## Ag3Cu5 in P2/m, +3% biaxial strain in the (001) plane
PET-OMat-S (machine-learned potential) results
atomic volume: 14.3 Å^3/atom

## triclinic C<sub>16</sub>H<sub>4</sub>F<sub>6</sub>P<sub>2</sub>O<sub>2</sub> in #2
r2SCAN+D3(BJ) results
atomic volume: 11.8 Å^3/atom

## triclinic Sn<sub>6</sub>H<sub>16</sub>O<sub>4</sub>P<sub>2</sub> in #2, -0.75% biaxial strain in the (100) plane
r2SCAN+D3(BJ) results
atomic volume: 15.2 Å^3/atom

## cubic MgNbOsAl in #216
DFT (LDA) results
atomic volume: 15.0 Å^3/atom

## tetragonal MgAg<sub>2</sub>SnSe<sub>4</sub> in #121, -0.75% biaxial strain in the (110) plane
DFT-HSE06 results
atomic volume: 27.4 Å^3/atom

## cubic TiBi in #198
mBEEF results
atomic volume: 21.2 Å^3/atom

## 27H-SiC in P3m1, +1% biaxial strain in the (0001) plane
Tersoff (force field) results
atomic volume: 10.0 Å^3/atom
lab value: unstrained SiC (24-layer polytype, R3m): volume 10.37 Å³/atom (diffraction)

## cubic Si<sub>3</sub>As<sub>4</sub> in #215
SCAN results
atomic volume: 21.4 Å^3/atom

## monoclinic B<sub>4</sub>SbAsP<sub>2</sub> in #6
DFT-r2SCAN results
atomic volume: 13.6 Å^3/atom

## monoclinic Pd<sub>5</sub>NiGe<sub>4</sub> in #6, -1.5% uniaxial strain along [100]
DFT-PBEsol results
atomic volume: 15.2 Å^3/atom

## SnSi5N8 in F-43m
PET-OMAD-S (machine-learned potential) results
atomic volume: 9.1 Å^3/atom

## tetragonal BaAu<sub>2</sub>Al<sub>2</sub> in #139, at 0.5 GPa
DFT-r2SCAN results
atomic volume: 23.2 Å^3/atom

## C2H6O2 in P212121
r2SCAN+D3(BJ) results
atomic volume: 7.5 Å^3/atom

## Co3CuAg4 in P3m1
rVV10 results
atomic volume: 14.9 Å^3/atom

## orthorhombic Fe<sub>13</sub>Ga<sub>3</sub> in #38, at 5 GPa
DFT-r2SCAN results
atomic volume: 11.7 Å^3/atom

## tetragonal V<sub>2</sub>Ni<sub>2</sub>Au in #127
DFT-PBEsol results
atomic volume: 12.7 Å^3/atom

## tetragonal Ge<sub>9</sub>Sn in #82, -1.6% biaxial strain in the (001) plane
DFT-r2SCAN results
atomic volume: 23.4 Å^3/atom

## Pb3HgS2Se2 in R3m
DFT-PBEsol results
atomic volume: 25.6 Å^3/atom

## tetragonal Sr<sub>2</sub>PdLi in #123
DFT-HSE06 results
atomic volume: 31.7 Å^3/atom

## rhombohedral MnFeCo<sub>4</sub>Ga<sub>2</sub> in #160, R3m order with 50% unlike pairs
DFT-PBEsol results
atomic volume: 11.2 Å^3/atom

## hexagonal WTiS<sub>2</sub>Se<sub>2</sub> in #187, -1.2% biaxial strain in the (0001) plane
r2SCAN+D3(BJ) results
atomic volume: 19.4 Å^3/atom

## C6H10Cl4N4Pt in P-1
r2SCAN+D3(BJ)-ATM results
atomic volume: 12.4 Å^3/atom
lab value: volume 12.77 Å³/atom (293 K, diffraction)

## trigonal TiMo<sub>3</sub>S<sub>6</sub>Te<sub>2</sub> in #156, +0.8% biaxial strain in the (0001) plane
rev-vdW-DF2 results
atomic volume: 19.9 Å^3/atom

## triclinic Cu<sub>3</sub>AgAl<sub>3</sub> in #1, P1 order with 42% unlike pairs
EAM (force field) results
atomic volume: 15.0 Å^3/atom

## orthorhombic BaAg<sub>2</sub>SiS<sub>3</sub>Se in #35
DFT-r2SCAN results
atomic volume: 23.9 Å^3/atom

## trigonal TiMoReS<sub>6</sub> in #156
r2SCAN+rVV10 results
atomic volume: 18.2 Å^3/atom

## tetragonal Ti<sub>2</sub>Mo<sub>5</sub> in #139
SevenNet-l3i5 (machine-learned potential) results
atomic volume: 15.9 Å^3/atom

## RhIn2 in Fm-3m
OFR2 results
atomic volume: 20.7 Å^3/atom

## orthorhombic Mo<sub>3</sub>Rh<sub>4</sub>Ir in #35
DFT-r2SCAN results
atomic volume: 14.5 Å^3/atom

## tetragonal Cd<sub>8</sub>S<sub>3</sub>Se<sub>4</sub>Te in #123
DFT-r2SCAN results
atomic volume: 22.8 Å^3/atom

## FeGe2 in P4/mmm, spins alternating (001) planes
DFT-PBEsol results
atomic volume: 14.1 Å^3/atom

## monoclinic C<sub>8</sub>H<sub>6</sub>Se<sub>2</sub> in #14, at 6 GPa
rVV10 results
atomic volume: 9.7 Å^3/atom